Simulation summary

| crystal | space group | case | method | result | measured |
|---|---|---|---|---|---|
| MgZnSn3O8 | Cm, no. 8 | - | r²SCAN+D3(BJ) | calculated width of the largest electronic gap close to EF 2.675 eV; calculated energy separation between the highest filled and lowest empty states 2.675 eV | - |
| ScInGa2O6 | Cm | S substituting for O (next to 3 Ga), 1 in 18 | DFT-r2SCAN | calculated width of the largest electronic gap close to EF 2.513 eV; calculated energy separation between the highest filled and lowest empty states 2.513 eV | - |
| Sn2Ge3SiN8 | Imm2, no. 44 | carbon-for-germanium substitution (4-fold site), 1 out of 6 | LAK | calculated width of the largest electronic gap close to EF 0.668 eV; calculated energy separation between the highest filled and lowest empty states 0.668 eV | - |
| Ga2S2Te | I4_1md, no. 109 | - | HISS | calculated width of the largest electronic gap close to EF 3.377 eV; calculated energy separation between the highest filled and lowest empty states 3.377 eV | - |
| Mg2CuAs2O8 | P-1, no. 2 | neutral copper on the arsenic site, 26-atom simulation cell | mTASK | calculated width of the largest electronic gap close to EF 2.930 eV; calculated energy separation between the highest filled and lowest empty states 0.294 eV | - |
| stannite Cu2ZnSiTe4 | I-42m, no. 121 | scandium-for-zinc substitution, 1 out of 5 | TM | calculated width of the largest electronic gap close to EF 0.425 eV; calculated energy separation between the highest filled and lowest empty states 0.000 eV | undoped Cu2ZnSiTe4 (tetragonal, I-42m): band gap = 1.47 eV |
| zirconium germanate | I4_1/amd, no. 141 | sulfur-for-oxygen substitution, 1 out of 24 | DFT-HSE06 | calculated width of the largest electronic gap close to EF 5.063 eV; calculated energy separation between the highest filled and lowest empty states 5.063 eV | - |
| Ca2CdAs2 | Cmc2_1, no. 36 | neutral arsenic monovacancy (8-fold site), 30-atom simulation cell | DSH | calculated width of the largest electronic gap close to EF 0.730 eV; calculated energy separation between the highest filled and lowest empty states 0.404 eV; total magnetization of the cell 1 μ_B; max. atomic spin moment ms 0.092 μ_B | undoped Ca2CdAs2 (Cmc21): band gap = 1.0 eV (UV/vis absorption) |
| Mg4CdZnO6 | C2/m, no. 12 | neutral zinc monovacancy, 48-atom simulation cell | revPBE0 | calculated width of the largest electronic gap close to EF 3.829 eV; calculated energy separation between the highest filled and lowest empty states 0.845 eV; total magnetization of the cell 2 μ_B; max. atomic spin moment ms 0.420 μ_B | - |
| Ga5N2P2As | Imm2 | S substituting for N (site 2 of 2), 1 in 10 | DFT-r2SCAN | calculated width of the largest electronic gap close to EF 0.793 eV; calculated energy separation between the highest filled and lowest empty states 0.000 eV | - |
| In6P5As | P-4m2, no. 115 | - | vdW-DF3-opt1 | calculated width of the largest electronic gap close to EF 0.212 eV; calculated energy separation between the highest filled and lowest empty states 0.212 eV | - |
| Al5P4Sb | R3m, no. 160 | arsenic-for-phosphorus substitution (site 1 of 4), 1 out of 12 | evGW@r²SCAN | calculated width of the largest electronic gap close to EF 0.782 eV; calculated energy separation between the highest filled and lowest empty states 0.782 eV | - |